Simulation summary

With PET-OMat-S (machine-learned potential), we obtain for PbCu2 in I4/mmm, No. 139 a lowest optical phonon at the zone centre (negative if imaginary) of 53.39 cm⁻¹.

Calculations on Bi4AsO4I in C2/m (+1.5% uniaxial strain along [001]) with r²SCAN yield a longest distance from Bi to its first shell of neighbours of 2.457 Å and a mean transverse strain of -0.298 %.

Calculations on cinnabar-type HgSe in P3221 with PBE0@PBE yield a calculated smallest direct gap of 1.730 eV. Measurements on HgSe (F-43m) find a band gap of 0.0 eV (zero-gap material).

With PBE, we obtain for Si6Ge3CSn2 in Cm, No. 8 (-2.25% biaxial strain in the (001) plane, other dimensions held) a density of states within about 0.4 eV of the Fermi level of 0.136 states/eV per atom, an energy relative to the unstrained cell of 12.35 meV/atom and a mean in-plane stress, positive in tension of -4.102 GPa.

With MACE-MPA-0 (machine-learned potential), we obtain for Ti2NbRu3 in P4/mmm, No. 123 an elastic constant C44 of 59.98 GPa, a Poisson's ratio (Hill average) of 0.352, a longitudinal speed of sound in a polycrystal of 5.885 km/s, a transverse speed of sound in a polycrystal of 2.813 km/s and an elastic Debye temperature of 381.6 K.

Calculations on HfTaVSi6 in P2, No. 3 with PW91 (remark: doubtful: it includes the strain energy of another functional's geometry) yield an energy of formation of -0.43 eV/atom.

Calculations on VRh3 in Pm-3m, No. 221 with PBEsol yield an energy of formation of -0.40 eV/atom.

With MACE-MPA-0 (machine-learned potential), we obtain for MgCdZn2O4 in Pm an energy of formation of -1.74 eV/atom.

With LDA, we obtain for Ga6O in R-3m, No. 166 an energy of formation of -0.34 eV/atom.

Calculations on InGa2P3 in P63mc, No. 186 (on the lattice of InGa2As3) with HSE06 yield a calculated band gap of 0.84 eV.

With r²SCAN, we obtain for NbPtSe4 in C2/m, No. 12 a calculated band gap of 0.00 eV.

With LDA, we obtain for Si2CGe in P3m1, No. 156 a lowest optical phonon at the zone centre (negative if imaginary) of 115.8 cm⁻¹.

Calculations on ThPd2H2 in P6/mmm with PET-OMat-S (machine-learned potential) yield a volume of 13.7 Å³/atom.

With PBEsol, we obtain for ordered Ta0.5Nb0.5C in Cm, No. 8 a density of states within about 0.4 eV of the Fermi level of 0.335 states/eV per atom.

With HSE06@PBE, we obtain for Ba2BiTaO6 in R-3 a calculated smallest direct gap of 3.808 eV. Measurements on Ba2BiTaO6 (R-3) find a band gap of 3.2 eV (film, 40 nm, optical absorption).

With MACE-MPA-0 (machine-learned potential), we obtain for ordered Ge0.5Sn0.5S0.5Te0.5 in R3m, No. 160 an energy of formation of -0.24 eV/atom.

With vdW-DF-cx, we obtain for Ge2SiC in Cm, No. 8 (+3% uniaxial strain along [001]) a density of states within about 0.2 eV of the Fermi level of 0.093 states/eV per atom.

Calculations on Zn3S2Se in P3m1, No. 156 with PW91 yield a volume of 21.6 Å³/atom.

With PBEsol, we obtain for O3-type NaCrS2 in R-3m a bulk modulus of 65 GPa.

Calculations on tetragonal perovskite strontium zirconium oxide (-2% uniaxial strain along [110]) with PBE yield a volume of 14.0 Å³/atom. In the lab, unstrained SrZrO3 (Pnma) shows a volume of 13.79 Å³/atom (diffraction).

Calculations on ScHfH4 in R-3m with WC yield a density of states within about 0.2 eV of the Fermi level of 0.216 states/eV per atom.

With PBE0@PBE, we obtain for ordered Ga0.5Al0.5Sb in Cm, No. 8 (-1.6% uniaxial strain along [001]) a calculated band gap of 1.45 eV.

Calculations on LiGaS2 in P21 with PBE (remark: doubtful: it includes the strain energy of another functional's geometry) yield an energy of formation of -0.98 eV/atom.

With PBE, we obtain for Zr2Nb2MoC5 in R-3m, No. 166 a density of 7.422 g/cm³, a mean distance to the nearest neighbour of 2.258 Å, a lattice constant a of 3.220 Å, a lattice constant c of 39.19 Å and a mean distance from the Mo site to its 6 nearest neighbours of 2.220 Å.

With PBE, we obtain for CoPd in P3m1, No. 156 (spins ferromagnetic) a volume of 13.4 Å³/atom.

With GLLB-SC, we obtain for NaCl-type sodium iodide a calculated band gap of 6.75 eV. In experiments on it, the band gap is 5.8 eV.

Calculations on Mn2Ta2O7 in Fd-3m, No. 227 with HSE06 (remark: not the ground state) yield a net moment of 0.91 μB/atom.

Calculations on half-Heusler TiPtGe in F-43m (+1% biaxial strain in the (111) plane, other dimensions held) with PBE (remark: without LO-TO splitting) yield a top optical phonon of 230 cm-1.

With r²SCAN, we obtain for manganese selenate in Cmcm, No. 63 (spins alternating (001) planes) a volume of 13.1 Å³/atom. When MnSeO4 (Pnma) is measured, the volume is 13.39 Å³/atom (diffraction).

Calculations on cubic cesium silver indium chloride with PET-MAD-S 1.6+D3(BJ) (machine-learned potential) yield a volume of 28.5 Å³/atom. In the lab, it shows a volume of 28.68 Å³/atom (213 K, diffraction).

Calculations on Li3SbTe3S in R3m, No. 160 with PBE (remark: without LO-TO splitting) yield a top optical phonon of 375 cm-1.

Calculations on Ru4Pt2NiAl7 in P4mm, No. 99 (+2.4% uniaxial strain along [110]) with r²SCAN yield a density of states within about 0.4 eV of the Fermi level of 0.423 states/eV per atom, an energy relative to the unstrained cell of 7.049 meV/atom and a uniaxial stress, positive in tension of 6.999 GPa.